{"formula": "cubic Ta", "sg": "Im-3m, #229", "case": "+2.4% uniaxial strain along [110]", "xc": "r2SCAN meta-GGA", "density of states N(E) averaged over approximately EF ± 0.2 eV [states/eV per atom]": 1.287, "⟨vF⟩ [10⁵ m/s]": 5.999, "ΔE vs. the undeformed cell [meV per atom]": 6.654, "uniaxial normal stress (compression negative) [GPa]": 4.934}
{"formula": "hexagonal Na₆PBi", "sg": "P-6m2, #187", "case": "+1.5% biaxial strain in the (0001) plane", "xc": "r2SCAN meta-GGA", "ΔE vs. the undeformed cell [meV per atom]": 4.745, "mean in-plane stress (negative in compression) [GPa]": 0.830}
{"formula": "orthorhombic BaCa₂Ti₃O₉", "sg": "Cmmm, #65", "case": "on the lattice of BaSr2Ti3O9", "xc": "r2SCAN meta-GGA", "calculated Eg^dir [eV]": 2.443}
{"formula": "In3GaS4", "case": "sheet", "xc": "HSE06@PBE", "calculated Eg^dir [eV]": 2.934}
{"formula": "β-BiI", "sg": "C2/m", "case": "+3% biaxial strain in the (001) plane", "xc": "revPBE+D3", "volume [Å^3/atom]": 43.1, "measured": "unstrained BiI (C2/m): volume = 39.78 Å³/atom (diffraction)"}
{"formula": "D023 ZrAl₃", "sg": "I4/mmm, #139", "case": "at 5 GPa", "xc": "PET-OMat-S (machine-learned potential)", "volume [Å^3/atom]": 16.7, "measured": "ZrAl3 (I4/mmm) at ambient pressure: volume = 17.34 Å³/atom (diffraction)"}
{"formula": "rhombohedral Hf₂CN", "sg": "R-3m, #166", "case": "+3% uniaxial strain along [0001], other dimensions held", "xc": "DFT-LDA", "average distance from each atom to its closest neighbor [angstrom]": 2.280, "smallest first-neighbour distance of carbon [angstrom]": 2.273, "d_max from C to its first coordination shell [angstrom]": 2.273}
{"formula": "rhombohedral InGaAsSb", "sg": "R3m, #160", "case": "+1% biaxial strain in the (10-10) plane", "xc": "DFT (PBEsol)", "volume [Å^3/atom]": 28.9}
{"formula": "trigonal ZrMoN₂", "sg": "P-3m1, #164", "xc": "MACE-MPA-0 (machine-learned potential)", "Voigt–Reuss–Hill shear modulus [GPa]": 110.0, "Young's modulus E in the Hill approximation [GPa]": 291.1, "elastic stiffness coefficient c11 [GPa]": 376.1, "elastic stiffness coefficient c12 [GPa]": 178.9, "elastic stiffness coefficient c13 [GPa]": 224.6, "elastic stiffness coefficient c33 [GPa]": 501.1}
{"formula": "trigonal Sc₃B₅N₈", "sg": "P3m1, #156", "xc": "r2SCAN+D3(BJ)", "density ρ [g/cm^3]": 3.125, "average distance from each atom to its closest neighbor [angstrom]": 1.756, "cell parameter a [angstrom]": 2.670, "unit-cell edge length c [angstrom]": 25.91, "mean first-shell distance ⟨R⟩ for the Sc site [angstrom]": 2.097}
{"formula": "monoclinic Hg₂SO₄", "sg": "P2/c, #13", "xc": "vdW-DF2", "volume [Å^3/atom]": 18.1, "measured": "volume = 16.61 Å³/atom (diffraction)"}
{"formula": "GaN", "case": "+1.5% uniaxial strain along [11-20], other dimensions held", "xc": "GFN1-xTB (tight binding)", "remark": "without LO-TO splitting", "highest-frequency Γ mode without LO–TO splitting [cm^-1]": 455, "measured": "unstrained GaN (P63mc): highest zone-centre phonon = 692 cm⁻¹ (300 K, inelastic x-ray scattering)"}
{"formula": "alpha-SnO", "sg": "P4/nmm", "case": "+3.6% biaxial strain in the (001) plane", "xc": "PBE+D3(BJ)", "cell parameter a [angstrom]": 3.975, "unit-cell edge length c [angstrom]": 4.631, "density ρ [g/cm^3]": 6.114, "average distance from each atom to its closest neighbor [angstrom]": 2.276, "smallest first-neighbour distance of oxygen [angstrom]": 2.276, "d_max from O to its first coordination shell [angstrom]": 2.276, "measured": "unstrained SnO (litharge type (B10), P4/nmm): a = 3.796 Å; unstrained SnO (tetragonal, P4/nmm): density = 6.446 g/cm³"}
{"formula": "tetragonal MnAl₂Te₄", "sg": "I-42m, #121", "case": "+5.4% shear strain between [001] and [100]", "xc": "DFT (PBE)", "orientationally averaged effective hole mass (harmonic average) [m₀]": 0.719, "largest local spin magnetic moment μ_spin [μ_B]": 4.055, "ΔE vs. the undeformed cell [meV per atom]": 5.042, "shearing stress (τ) [GPa]": 0.941}
{"formula": "cubic LiCuMn₄S₈", "sg": "F-43m, #216", "case": "on the lattice of LiCuTi4S8", "xc": "DFT (PBE)", "remark": "doubtful", "density of states N(E) averaged over approximately EF ± 0.4 eV [states/eV per atom]": 0.562, "spin polarisation near the Fermi level [%]": -9.19}
{"formula": "monoclinic Ta₅NbN₃", "sg": "Cm, #8", "xc": "PET-MAD-S 1.6 (machine-learned potential)", "remark": "without LO-TO splitting", "highest-frequency Γ mode without LO–TO splitting [cm^-1]": 590}
{"formula": "monoclinic Ba₂Bi₂O₅", "sg": "P2₁/c, #14", "xc": "WC", "me* [m₀]": 0.67}
{"formula": "ScAgO3", "sg": "Pm-3m", "xc": "DFT (PBEsol)", "density ρ [g/cm^3]": 5.451, "average distance from each atom to its closest neighbor [angstrom]": 2.133, "cell parameter a [angstrom]": 3.940, "average Sc-site bond length (12 nearest neighbors) [angstrom]": 2.786}
{"formula": "monoclinic SnCl₄", "sg": "P2/c, #13", "xc": "PBE0", "calculated Eg^dir [eV]": 4.395}
{"formula": "HfSSe", "case": "two-dimensional crystal, +3.2% uniaxial strain along a shortest lattice vector", "xc": "DFT (PBE)", "VBM depth below vacuum [eV]": 5.80}
{"formula": "NbW2Mo2", "sg": "Fmmm", "case": "+1% biaxial strain in the (100) plane", "xc": "PET-MAD-S 1.6 (machine-learned potential)", "volume [Å^3/atom]": 16.5}
{"formula": "tetragonal WTaCuAl₅", "sg": "P4/mmm, #123", "xc": "SevenNet-l3i5 (machine-learned potential)", "frequency of the lowest Γ-point optical mode (negative values denote imaginary frequencies) [cm^-1]": 61.73}
{"formula": "L21 LaAg₂In", "xc": "r2SCAN meta-GGA", "volume [Å^3/atom]": 23.3, "measured": "volume = 22.90 Å³/atom (diffraction)"}
{"formula": "rhombohedral PbFe₂SnO₆", "sg": "R3, #146", "xc": "DFT (PBEsol)", "formation enthalpy [eV per atom]": -1.34}